Calculated properties

Task: estimate the r2SCAN result for BaMoSbO6 [P-31c].
Answer: electronic density of states near the Fermi level (within about 0.4 eV) 0.256 states/eV per atom

Task: estimate the r2SCAN result for V2Hf2O7 [C2/m].
Answer: crystal density 6.524 g/cm^3, mean nearest-neighbour distance 1.956 angstrom, a-axis lattice constant 6.574 angstrom, b-axis lattice constant 8.402 angstrom, c 5.319 angstrom and conventional unit-cell parameter β 98.44 °

Task: estimate the r2SCAN result for MgMnO2 [P2_1/m, no. 11] (sheared by +2.25% between the [100] and [010] axes).
Answer: mean nearest-neighbour distance 2.113 angstrom, minimum first-shell distance around Mg 2.095 angstrom and longest center-to-vertex distance in the Mg coordination polyhedron 2.165 angstrom

Task: estimate the LDA result for chalcopyrite CuAlSe2 ((100) plane strained biaxially by -1.5%).
Answer: cell volume per atom 21 Å3/atom
When unstrained CuAlSe2 (I-42d) is measured, the volume is 21.54 Å³/atom (diffraction).

Task: estimate the PBEsol result for AgCu2MnSe4 [Ama2, no. 40].
Answer: enthalpy of formation -0.1 eV per atom

Task: estimate the r2SCAN result for SrAsP2 [P-1, no. 2].
Answer: v_t (polycrystal) 2.655 km/s and Debye temperature Θ_D from the average sound velocity 305.8 K

Q: What does r2SCAN give for Cs2RbTl3I6 [C2/m, no. 12]?
A: The enthalpy of formation is -1.4 eV per atom.

Q: What does HSE06 give for InAl5As3Bi3 [P3m1]?
A: The cell volume per atom is 28 Å3/atom.

Task: estimate the PET-OMat-S (machine-learned potential) result for W2TiSi2C5 [P3m1, no. 156].
Answer: elastic stiffness coefficient c44 25.81 GPa, Poisson's ratio ν_H in the Hill approximation 0.370, polycrystalline longitudinal sound velocity 6.090 km/s, v_t (polycrystal) 2.763 km/s and Debye temperature Θ_D from the average sound velocity 404.4 K

Task: estimate the r2SCAN result for Cu2ZnPbS4 [P-42m, no. 111].
Answer: crystal density 5.308 g/cm^3, mean nearest-neighbour distance 2.340 angstrom, a-axis lattice constant 5.504 angstrom, c 5.451 angstrom and average nearest-neighbor distance at the 4-coordinate Pb site 2.575 angstrom

Q: What does PET-MAD-S 1.6 (machine-learned potential) give for MgIn2HfN4 [P2/m, no. 10]?
A: The enthalpy of formation is -0.8 eV per atom.

Task: estimate the MACE-MPA-0 (machine-learned potential) result for CoAuAg4Sn6 [P-3m1].
Answer: cell volume per atom 23 Å3/atom

Q: What does r2SCAN give for ZrPd6Ga [Amm2, no. 38]?
A: The electronic density of states near the Fermi level (within about 0.4 eV) is 0.401 states/eV per atom and the ΔE vs. P4/mmm order is 18.08 meV per atom.

Q: What does r2SCAN give for IrNiSi [P4/nmm]?
A: The elastic stiffness coefficient c33 is 432.2 GPa, the elastic stiffness coefficient c44 is 80.91 GPa, the Poisson's ratio ν_H in the Hill approximation is 0.359, the polycrystalline longitudinal sound velocity is 5.409 km/s, the v_t (polycrystal) is 2.536 km/s and the Debye temperature Θ_D from the average sound velocity is 368.3 K.

Q: What does BEEF-vdW give for CdHgGe2P3As [P1, no. 1]?
A: The computed smallest valence-to-conduction band gap at the same k-point is 0.210 eV.

Q: What does r2SCAN give for BaMg2Cu3 [P4/mmm, no. 123]?
A: The enthalpy of formation is 0.1 eV per atom.